First-principles data

compound; symmetry; case; theory; remark; result; expt.
RuMoN2; R-3m, #166; P = 4 GPa; r²SCAN+rVV10; -; "density of states within about 0.2 eV of the Fermi level 0.710 states/eV per atom; mean Fermi velocity 4.512 10⁵ m/s"; -
KYCuO3; Imm2, #44; -; SevenNet-0 (machine-learned potential); -; formation energy -1.89 eV per atom; -
ε-CoSi; -; -; GFN1-xTB (tight binding); -; bulk modulus 195 GPa; bulk modulus = 207 GPa
LiBiHf2O6; C2/m, #12; (001) plane strained biaxially by -1.6%; HSE06@PBE; -; calculated band gap 4.20 eV; -
W2Mo2S7Se; Cm, #8; -; PBE+D3(BJ); -; hole mass (harmonic mean over directions) 0.704 m_e; -
Si2HfMo2N5; R3m; -; r2SCAN meta-GGA; -; density of states within about 0.2 eV of the Fermi level 0.312 states/eV per atom; -
GaAl3N4; P3m1, #156; (0001) plane strained biaxially by -1.5%; PW91; -; volume 10.7 Å³ per atom; -
CsCNO; Pnma; -; GGA-PBEsol; -; mean electron effective mass 0.57 electron masses; -
MgCdZnSe3; P3m1, #156; -; WC; -; mean electron effective mass 0.11 electron masses; -
In5SbSe9; -; sheet, on the lattice of Bi5SbSe9; GGA-PBEsol; -; electron affinity 5.16 eV; -
Fe3In; Pm-3m, #221; -; GGA-PBEsol; -; formation energy 0.14 eV per atom; -
VCoSi; F-43m, #216; -; MACE-MPA-0 (machine-learned potential); -; bulk modulus 193 GPa; -
GeSi7C8; P3m1, #156; -0.75% [0001] uniaxial strain; GFN1-xTB (tight binding); -; volume 11.4 Å³ per atom; -
Ga3Al2As4Sb; R3m, #160; -; PET-OMat-S (machine-learned potential); -; bulk modulus 59 GPa; -
GeBi2Te4; -; sheet, +2% biaxial strain in its plane; HSE06@PBE; -; electron affinity 4.28 eV; -
GaScAlN3; Imm2, #44; -; PET-OMat-S+D3(BJ) (machine-learned potential); -; bulk modulus 233 GPa; -
B1 AgCl; -; -; HSE06@PBE; -; calculated smallest direct gap 4.734 eV; smallest direct gap = 5.15 eV (single crystal, direct transition at zone centre)
HfZrS4; -; two-dimensional crystal, biaxially strained in plane by -1%; DFT-LDA; -; electron affinity 5.55 eV; -
wurtzite ZnTe; -; -; RPBE+U; -; calculated band gap 1.41 eV; ZnTe (P63mc): band gap = 2.3 eV (nanostructure, micro-photoluminescence of single nanowires at room temperature)
Li7TiO6; R3; -; WC; doubtful: it includes the strain energy of another functional's geometry; formation energy -2.08 eV per atom; -
Ti3VO8; C222, #21; -3% [100] uniaxial strain; PET-OMat-S (machine-learned potential); -; "energy relative to the unstrained cell 5.088 meV/atom; uniaxial stress, positive in tension -4.503 GPa"; -
WMoTe4; -; two-dimensional crystal, biaxially strained in plane by +0.5%; RPBE; -; ionization potential 4.70 eV; -
CsSnClIBr; P4/mmm, #123; ε = +2.4% along [100], all other strain components zero; r2SCAN meta-GGA; -; mean electron effective mass 0.12 electron masses; -
Ba3In2O6; I4/mmm; -; MACE-MPA-0 (machine-learned potential); -; "shear modulus (Hill average) 34.56 GPa; Young's modulus (Hill average) 91.19 GPa; elastic constant C11 121.5 GPa; elastic constant C12 92.65 GPa; elastic constant C13 49.15 GPa; elastic constant C33 135.6 GPa"; -